Computed values

wolframite-type manganese molybdate; HSE; net moment 0.00 μB per atom
NiIr3O6 (P2/m); r²SCAN; net moment 0.16 μB per atom
monoclinic rhodium diarsenide (P2_1/c); HSE; net moment 0.00 μB per atom
hexagonal Mg7Sn intermetallic (P-6m2); r²SCAN; net moment 0.00 μB per atom
orthorhombic yttrium iridium oxide (Y3IrO) (Cmcm); r²SCAN; net moment 0.00 μB per atom
tetragonal barium bismuth niobate (I4/mmm); r2SCAN+rVV10; net moment 0.00 μB per atom
rhombohedral zirconium niobium nitride (ZrNbN2) (R-3m); r²SCAN; net moment 0.00 μB per atom
pyrochlore Mn2Tm2O7; r²SCAN (remark: 4f moments left out); net moment 0.55 μB per atom [measured: saturation moment per atom 0.8636 μB (powder, 5 K, magnetization versus field)]
SrTeO3 (R-3); r²SCAN; net moment 0.00 μB per atom
orthorhombic cesium difluorophosphate (Pnma); r²SCAN; net moment 0.00 μB per atom
monoclinic dysprosium magnesium sulfide (Dy4MgS7) (C2/m); r2SCAN+rVV10 (remark: 4f moments left out); net moment 0.00 μB per atom
cubic titanium cobalt carbide (Ti2Co6C) (Fm-3m); r²SCAN; net moment 0.22 μB per atom